Calculated properties

crystal; symmetry; system; method; remark; result; measured
ordered TiI2.5Br0.5; #38; +1% biaxial strain parallel to (001); HSE06+D3; -; calculated E_gap 1.55 eV; -
HfCa6S8; #225; +3% [111] uniaxial strain, lateral dimensions fixed; WC; -; direction-averaged hole mass mh (harmonic mean) 0.631 m0; -
Zn2Pd4Sc3; #12; -; DFT-PBEsol; without LO-TO splitting; ω_max(Γ) 249 cm⁻¹; -
Zr3VSe5Te3; #156; -; rVV10; -; net magnetic moment μ 0.10 Bohr magnetons per atom; -
Co6TiSi5; #65; -; DFT (r2SCAN); -; "density ρ 6.876 g/cm^3; average nearest-neighbor distance 2.379 Å; unit cell dimension a 3.934 Å; b lattice parameter 11.89 Å; c-axis lattice parameter 5.594 Å; avg. NN distance at the Si site (8 neighbors) 2.410 Å"; -
Pb4MgS4Se; #160; -; hybrid DFT (HSE06); -; calculated direct band gap 1.002 eV; -
Sr2Ni4Mg3Zn3; Cmmm; -; HISS; -; density of electronic states g(E) within roughly 0.4 eV on either side of the Fermi level 0.357 states/eV per atom; -
PtAuAg2; R-3m; +1.2% uniaxial strain along [0001]; DFT-PBEsol; -; mean atomic volume 16.2 Å³/atom; -
In3Al5P6As2; R3m; -; DFT-PBEsol; -; ΔEf -0.38 eV per atom; -
C5H5NO3; #62; at 1 GPa; r2SCAN+D3(BJ); -; "unit cell dimension a 7.145 Å; b lattice parameter 5.936 Å; c-axis lattice parameter 11.87 Å; density ρ 1.677 g/cm^3; average nearest-neighbor distance 1.164 Å; min. C–1NN distance 1.081 Å"; C5H5NO3 (Pnma): a = 7.254, b = 6.47, c = 12.273 Å (293 K, diffraction, on the paper's own axes)
Sn2Mg5; #12; -; DFT-PBEsol; -; ΔEf -0.14 eV per atom; -
Al2MgSe4; #46; C2 ordering; PET-OMat-S (machine-learned potential); -; bulk modulus B 39 GPa; -
ScYSb; #129; -; WC; -; lowest ω_opt(Γ) (< 0 if imaginary) 83.38 cm⁻¹; -
Co3Zn2B2; Cmmm; on the lattice of Co3Al2B2; DFT-PBEsol; -; "average nearest-neighbor distance 2.095 Å; avg. NN distance at the Zn site (14 neighbors) 2.623 Å"; -
C18H8N4O2; #12; at 2 GPa; r2SCAN+D3(BJ); -; mean atomic volume 8.8 Å³/atom; C18H8N4O2 (C2/m) at ambient pressure: volume = 10.04 Å³/atom (296 K, diffraction)
Ni5Co2W5; #12; -; optPBE-vdW; -; density of electronic states g(E) within roughly 0.4 eV on either side of the Fermi level 0.960 states/eV per atom; -